Calculations on Fe₂MnNi₆Pt₃ [#25] with DFT-r2SCAN yield a cell volume per atom of 12.4 Å^3/atom. Calculations on Sr2BiFeO6 [Fm-3m] with DFT-PBEsol (remark: not the ground state; doubtful) yield a cell volume per atom of 13.3 Å^3/atom. With DFT-r2SCAN, we obtain for AuFeOS [#67] (remark: doubtful: it includes the strain energy of another functional's geometry) a formation energy per atom of -0.36 eV/atom. Calculations on TiBrCl [Fddd] with PET-OMat-S (machine-learned potential) yield a highest zone-center phonon frequency of the computed cell of 221.0 cm⁻¹ and an energy relative to the ordered P4/nmm structure of -1.475 meV per atom. With DFT-PBEsol, we obtain for CuZr [#8] a cell volume per atom of 16.9 Å^3/atom. With PBE+D3(BJ), we obtain for ordered InTe₀.₂₅Se₀.₅S₀.₂₅ [#160] ((0001)-plane biaxial strain: -2.25%) a cell parameter a of 3.982 angstrom, a cell length c of 50.66 angstrom, a crystal density of 5.563 g/cm³, an average distance from each atom to its closest neighbor of 2.662 angstrom, a d_min(Se–first shell) of 2.646 angstrom and a longest Se bond length in the first coordination shell of 2.653 angstrom. With HSE06@PBE, we obtain for ordered CdIn₀.₅Al₁.₅O₄ [#8] a calculated band gap of 2.72 eV. Calculations on CuGaW2O8 [P2] with DFT-PBEsol yield a cell parameter a of 4.602 angstrom, a unit-cell parameter b of 5.636 angstrom, a cell length c of 4.938 angstrom, a crystal density of 8.155 g/cm³, an average distance from each atom to its closest neighbor of 1.891 angstrom and a conventional unit-cell parameter β of 90.72 degrees. With DFT-PBEsol, we obtain for B₃InN₂P₂ [#156] a cell volume per atom of 11.1 Å^3/atom. With RPBE, we obtain for CGeLi₄S₆ [#8] a formation energy per atom of -0.65 eV/atom. Calculations on Ni₂RuSi₈Ti [#65] (P = 12 GPa) with CHGNet 0.3.0 (machine-learned potential) yield a cell volume per atom of 13.4 Å^3/atom. Calculations on hexagonal B₂Hf with DFT-PBEsol yield a near-Fermi-level density of states (DOS, window half-width ≈ 0.2 eV) of 0.093 states/eV per atom. Calculations on AlGa3N2P2 [P3m1] (+2.4% biaxial strain in the (0001) plane) with DFT-PBEsol yield a DOS at the Fermi level of 0.092 states/eV per atom, a total energy per atom referenced to zero strain of 11.61 meV per atom and a half-trace of the in-plane stress tensor (compression negative) of 4.829 GPa. With DFT-PBEsol, we obtain for Al₃CoNi₂ [#12] a calculated band gap of 0.00 eV. Calculations on ordered ZnS₀.₆Se₀.₄ [#160] with DFT-PBE yield a calculated band gap of 1.40 eV. With DFT-PBEsol, we obtain for NaCu3O2 [R-3m] a cell volume per atom of 14.3 Å^3/atom. With PBE+U, we obtain for FeGaO₄Sr [#62] a formation energy per atom of -2.31 eV/atom. With DFT-PBE, we obtain for AlGa₂In₃N₆ [#157] (-1.5% [0001] uniaxial strain) a mh* (harmonic average over directions) of 0.313 mₑ. Calculations on CuPt-ordered InSb₀.₅As₀.₅ [#160] (+2.4% equibiaxial strain in (0001), other strain components zero) with DFT-PBEsol yield an average distance from each atom to its closest neighbor of 2.723 angstrom, a d_min(Sb–first shell) of 2.819 angstrom and a longest Sb bond length in the first coordination shell of 2.852 angstrom. Calculations on AgBiPBr [Pm] (at 1.5 GPa) with DFT-PBE yield a cell volume per atom of 24.4 Å^3/atom. Calculations on Cu₂NiS₈Ti₃ [#166] with DFT-PBE yield a cell parameter a of 6.991 angstrom, a cell length c of 17.50 angstrom, a crystal density of 3.939 g/cm³, an average distance from each atom to its closest neighbor of 2.311 angstrom, a d_min(Ti–first shell) of 2.436 angstrom and a longest Ti bond length in the first coordination shell of 2.450 angstrom. Calculations on Sn4S5Se3 [Cm] with PBE+D3(BJ) yield a d_min(Sn–first shell) of 2.590 angstrom and a longest Sn bond length in the first coordination shell of 2.706 angstrom. With PBE+D3(BJ), we obtain for rock-salt MgO a cell volume per atom of 9.3 Å^3/atom. As measured, it has a volume of 9.28 Å³/atom (77 K, diffraction). Calculations on antiperovskite NNi₃Zn with DFT-PBE yield a softest optical mode frequency at q = 0 (negative if unstable) of 143.1 cm⁻¹.